Pb2Si6C7Ge (P3m1), -2.4% biaxial strain in the (0001) plane
functional: rVV10
density of states within about 0.4 eV of the Fermi level: 0.156 states/eV per atom

W2Mo2S3Te5 (Pm), +1.5% uniaxial strain along [100], other dimensions held
functional: r²SCAN+D3(BJ)
hole mass (harmonic mean over directions): 1.562 m_e
energy relative to the unstrained cell: 2.353 meV/atom
uniaxial stress, positive in tension: 2.271 GPa

SnSi4C5 (R3m)
functional: GGA-PBEsol
hole mass (harmonic mean over directions): 0.602 m_e

K (Im-3m)
functional: AM05
density of states within about 0.2 eV of the Fermi level: 0.728 states/eV per atom
mean Fermi velocity: 8.467 10⁵ m/s

CdZn2S3 (P3m1), +1.6% biaxial strain in the (0001) plane
functional: PET-OMat-S (machine-learned potential)
energy relative to the unstrained cell: 4.092 meV/atom
mean in-plane stress, positive in tension: 1.802 GPa

10H-ZnS, +1% biaxial strain in the (0001) plane
functional: GGA-PBEsol
lattice constant a: 3.825 Å
lattice constant c: 30.76 Å
density: 4.151 g/cm³
mean distance to the nearest neighbour: 2.325 Å
shortest distance from Zn to its first shell of neighbours: 2.323 Å
longest distance from Zn to its first shell of neighbours: 2.334 Å
experiment: unstrained ZnS (phase not stated): density 4.102 g/cm³; unstrained ZnS (wurtzite 10H, P63mc): a = 3.824, c = 31.2 Å

TiPBr (P3m1), -1.5% biaxial strain in the (0001) plane, other dimensions held
functional: PBE+D3(BJ)
mean distance to the nearest neighbour: 2.471 Å
shortest distance from Ti to its first shell of neighbours: 2.373 Å
longest distance from Ti to its first shell of neighbours: 2.667 Å

SnPbSi2O8 (Pmmm), on the lattice of SnGeSi2O8
functional: LDA
mean electron mass: 0.36 electron masses

Hf4Co7Ge6 (Im-3m), at 5 GPa
functional: GGA-PBEsol
lattice constant a: 7.677 Å
density: 11.47 g/cm³
mean distance to the nearest neighbour: 2.461 Å
shortest distance from Co to its first shell of neighbours: 2.379 Å
longest distance from Co to its first shell of neighbours: 2.432 Å
change in volume: -2.411 %

PbB2SnO6 (R-3)
functional: SevenNet-0 (machine-learned potential)
elastic constant C44: 32.31 GPa
Poisson's ratio (Hill average): 0.322
longitudinal speed of sound in a polycrystal: 5.099 km/s
transverse speed of sound in a polycrystal: 2.614 km/s
elastic Debye temperature: 375.8 K

C15 HfW2 (Fd-3m)
functional: GGA-PBE
energy of formation: -0.17 eV per atom

Ge5Sn (P-62m)
functional: PBE+rVV10L
remark: doubtful: it includes the strain energy of another functional's geometry
energy of formation: 0.04 eV per atom

La4InSnSi4 (P4/m), at 6 GPa
functional: r²SCAN
density of states within about 0.2 eV of the Fermi level: 0.426 states/eV per atom

Na2LiAs3S6 (P2/m)
functional: PET-MAD-S 1.6 (machine-learned potential)
remark: without LO-TO splitting
top optical phonon: 444 cm⁻¹

Cu2CdSnO4 (P-3m1)
functional: GGA-PBEsol
remark: doubtful: the average over energy may be far from the value at the Fermi level itself, and can even change the other way
density of states within about 0.2 eV of the Fermi level: 0.431 states/eV per atom

tetragonal ZnV2O4, -1.2% uniaxial strain along [110]
functional: GGA-PBE
density of states within about 0.4 eV of the Fermi level: 0.616 states/eV per atom
largest spin moment on one atom: 1.337 μB
energy relative to the unstrained cell: 0.686 meV/atom
uniaxial stress, positive in tension: -1.573 GPa
experiment: unstrained ZnV2O4 (I41/amd): ordered moment 0.65 μB (for V, 1.8 K, neutron powder diffraction)

Li2TaNbO6 (Amm2), at 10 GPa
functional: GGA-PBEsol
lattice constant a: 5.624 Å
lattice constant b: 6.324 Å
lattice constant c: 6.974 Å
density: 5.138 g/cm³
mean distance to the nearest neighbour: 1.837 Å
shortest distance from Nb to its first shell of neighbours: 1.754 Å

Sr2MoCrO6 (P4/mmm), +1% biaxial strain in the (001) plane
functional: LDA
remark: not the ground state
lattice constant a: 3.908 Å
lattice constant c: 7.585 Å
density: 6.010 g/cm³
mean distance to the nearest neighbour: 2.059 Å
shortest distance from Mo to its first shell of neighbours: 1.913 Å
longest distance from Mo to its first shell of neighbours: 1.954 Å

Bi4S3Te3, sheet, +3% uniaxial strain in its plane, at right angles to a shortest lattice vector
functional: LDA
calculated band gap: 0.84 eV

Ta3Mo5 (Pmmm), +3% biaxial strain in the (010) plane, other dimensions held
functional: r²SCAN
density of states within about 0.2 eV of the Fermi level: 0.596 states/eV per atom
energy relative to the unstrained cell: 45.88 meV/atom
mean in-plane stress, positive in tension: 14.19 GPa

Hf2VTiN4 (Cmmm)
functional: PET-OMat-S (machine-learned potential)
lowest optical phonon at the zone centre (negative if imaginary): -125.8 cm⁻¹

ZrSi3C2Ge2 (P3m1), at 6 GPa
functional: GFN1-xTB (tight binding)
volume: 16.3 Å³ per atom

TlGaTi2S6 (Pmm2)
functional: PET-OMat-S (machine-learned potential)
remark: doubtful: it relaxed to a cell whose proportions differ from the given one's by over 8%
volume: 27.6 Å³ per atom

HfNiGeSi (Pm), -1.2% biaxial strain in the (001) plane
functional: GGA-PBE
remark: doubtful
energy relative to the unstrained cell: 2.399 meV/atom